In experiments on ScN (Fm-3m), the volume is 11.46 Å³/atom (diffraction). We ran RPBE on h-ScN [P63/mmc] and found that its volume is 13.9 Å³/atom.
When Bi2SbSe3 [P3m1, no. 156] is calculated with PBE+rVV10L, the volume is 29.4 Å³/atom.
Experiment gives unstrained SrTiO3 (Pm-3m) a volume of 11.91 Å³/atom (diffraction). We ran rigid-ion Morse (force field) on cubic perovskite SrTiO3 (-1% [110] uniaxial strain) and found that its volume is 12.0 Å³/atom.
When ScIn2AlO6 [Cm, no. 8] (biaxially strained by -1% in the (010) plane) is calculated with SevenNet-0+D3(BJ) (machine-learned potential), the volume is 11.8 Å³/atom.
When CuAu-I AlInAs2 (biaxially strained by +2.4% in the (001) plane) is calculated with MACE-MPA-0 (machine-learned potential), the volume is 26.7 Å³/atom.
When In4S5Se [C2, no. 5] is calculated with PET-OMAD-S (machine-learned potential), the volume is 22.5 Å³/atom.
We ran PET-OMat-S (machine-learned potential) on YSc7N8 [P4/mmm, no. 123] and found that its volume is 12.0 Å³/atom.
We ran SevenNet-0 (machine-learned potential) on InGa3As4 [Amm2, no. 38] (biaxially strained by +3% in the (001) plane) and found that its volume is 25.9 Å³/atom.